Calculated properties

At the Stillinger-Weber (force field) level, Zn2SeTe (R3m) (+2% uniaxial strain along [0001]) shows a volume of 25.9 Å³/atom.
According to PBE, HfWO5 (Pmn2_1) (at a pressure of 2.5 GPa) has a volume of 14.3 Å³/atom.
At the PBEsol level, Hf3Ni2Si3 (Cmcm) (-2% biaxial strain in the (001) plane) shows a volume of 14.5 Å³/atom. Measurements on unstrained Hf3Ni2Si3 (Cmcm) find a volume of 15.35 Å³/atom (diffraction).
At the EAM (force field) level, Ti3Mo3Co7 (R3m) (-0.75% (11-20) biaxial strain) shows a volume of 13.6 Å³/atom.
According to MACE-MPA-0 (machine-learned potential), Ta2VC3 (P-3m1) (-2.4% uniaxial strain along [0001]) has a volume of 10.4 Å³/atom.
At the MACE-MPA-0+D3(BJ) (machine-learned potential) level, LaLuAl2O6 (P4/mmm) shows a volume of 10.2 Å³/atom.
According to PBE, Ge2Si3C3Sn2 (R3m) has a volume of 16.9 Å³/atom.
According to PBEsol, Pb2ZrTiO6 (Pmm2) has a volume of 13.6 Å³/atom.
According to GFN1-xTB (tight binding), wurtzite InN has a volume of 17.4 Å³/atom. As measured, it has a volume of 15.39 Å³/atom (diffraction).
At the PET-MAD-S 1.6 (machine-learned potential) level, Pb11Bi (Pmm2) (under uniaxial strain of +0.8% in the [001] direction) shows a volume of 31.5 Å³/atom.
According to PBEsol, ScGaO3 (Pm-3m) has a volume of 13.0 Å³/atom.
According to LDA, Pb2OS (P-4m2) has a volume of 21.0 Å³/atom.
At the GFN1-xTB (tight binding) level, NbMo3Se8 (Pmm2) (-1.5% uniaxial strain along [001]) (remark: doubtful: it relaxed to a cell whose proportions differ from the given one's by over 8%) shows a volume of 19.0 Å³/atom.
At the r2SCAN+rVV10 level, CdSe (Fm-3m) shows a volume of 22.7 Å³/atom. In experiments on CdSe (P63mc), the volume is 28.05 Å³/atom (diffraction).
According to rSCAN, CoFe (R-3m) (remark: doubtful: it relaxed to a cell whose proportions differ from the given one's by over 8%) has a volume of 11.5 Å³/atom. In the lab, CoFe (Pm-3m) shows a volume of 11.66 Å³/atom (diffraction).
According to PBEsol, Rb2NbCl6 (Fm-3m) has a volume of 27.2 Å³/atom.
At the revTPSS level, Na4AsI (I4/mmm) shows a volume of 31.9 Å³/atom.
At the PBE level, ordered Cd0.5Zn0.5WO4 (P2) shows a volume of 12.3 Å³/atom.
At the MACE-MPA-0 (machine-learned potential) level, Co2PtCu4 (R3m) (-1.2% (0001) biaxial strain) shows a volume of 12.3 Å³/atom.
At the r2SCAN level, MoRu2IrO8 (Imm2) (at a pressure of 10 GPa) shows a volume of 10.4 Å³/atom.
At the PBE level, FeGa2Te4 (P-42m) (+2% (001) biaxial strain) shows a volume of 31.7 Å³/atom.
At the PET-OMAD-S (machine-learned potential) level, MoTi7N8 (P2/m) shows a volume of 9.3 Å³/atom.
According to LDA, NiSi (Pmmn) has a volume of 11.0 Å³/atom. Measurements on NiSi (Pnma) find a volume of 12.10 Å³/atom (diffraction).
At the RPBE level, V2Se8I (I422) (under uniaxial strain of -0.75% in the [110] direction) shows a volume of 29.0 Å³/atom.
At the PBEsol level, AgAlO2 (Pna21) (+1.2% biaxial strain in the (010) plane) shows a volume of 12.7 Å³/atom. As measured, unstrained AgAlO2 (Pna21) has a volume of 12.73 Å³/atom (diffraction).
According to PET-OMat-S (machine-learned potential), Au3AgIn (P3m1) has a volume of 21.0 Å³/atom.
According to PET-OMAD-S (machine-learned potential), MgHfH3 (Cmcm) has a volume of 9.9 Å³/atom.
At the PBE level, V2O5 (I4/mmm) shows a volume of 15.6 Å³/atom. In experiments on V2O5 (Pmmn), the volume is 12.80 Å³/atom (292 K, diffraction).
According to PET-OMAD-S (machine-learned potential), ordered GaP0.4As0.4Sb0.2 (I-4m2) (+2.4% (001) biaxial strain) has a volume of 23.2 Å³/atom.
At the PBEsol level, rock-salt CsF (Fm-3m) shows a volume of 26.4 Å³/atom. When it is measured, the volume is 27.11 Å³/atom (diffraction).
According to PET-MAD-S 1.6 (machine-learned potential), ordered Sc0.5In0.5N (C2/m) has a volume of 11.9 Å³/atom.
At the r2SCAN+rVV10 level, CrSO6 (P4mm) shows a volume of 12.1 Å³/atom.